{"formula": "Sb3AsS6", "sg": "Pmc21, orthorhombic", "xc": "r2SCAN+rVV10", "bulk modulus [GPa]": 28}
{"formula": "MnGa4", "sg": "Im-3m", "xc": "r2SCAN+rVV10", "bulk modulus [GPa]": 93}
{"formula": "Sr5Ga3", "sg": "I4/mcm, tetragonal", "xc": "r2SCAN", "bulk modulus [GPa]": 26}
{"formula": "K3BaPt8", "sg": "R3m", "xc": "r2SCAN", "bulk modulus [GPa]": 116}
{"formula": "GeNbSe6", "sg": "P-1, triclinic", "xc": "r2SCAN+rVV10", "bulk modulus [GPa]": 32}
{"formula": "tetragonal InTe", "xc": "r2SCAN+rVV10", "bulk modulus [GPa]": 25, "experiment": "bulk modulus 28.7 GPa (high-pressure diffraction)"}
{"formula": "Fe4BeSi2B", "sg": "I4/mcm, tetragonal", "xc": "r2SCAN", "bulk modulus [GPa]": 181}
{"formula": "Cu3Ge", "sg": "Pm-3m, cubic", "xc": "r2SCAN", "bulk modulus [GPa]": 143}
{"formula": "Cd4Te3S", "sg": "Pmm2", "xc": "r2SCAN+rVV10", "bulk modulus [GPa]": 46}
{"formula": "YGe2", "sg": "Cmmm, orthorhombic", "xc": "r2SCAN", "bulk modulus [GPa]": 76}
{"formula": "Sr2Ag3In", "sg": "Cm", "xc": "PBEsol", "bulk modulus [GPa]": 48}
{"formula": "Heusler Rh2MnAl", "xc": "r2SCAN", "bulk modulus [GPa]": 198}